DFT results

Within DFT (PBEsol), Ga4N2PAs (space group R3m) is found to have an atomic volume of 16.1 Å³/atom. Au2 Ba1 Sn2 (space group I4/mmm) was studied in SOGGA, where its atomic volume equals 25.3 Å³/atom. Experimentally, Au2 Ba1 Sn2 (P4/nmm) has a volume of 25.76 Å³/atom (273 K, diffraction).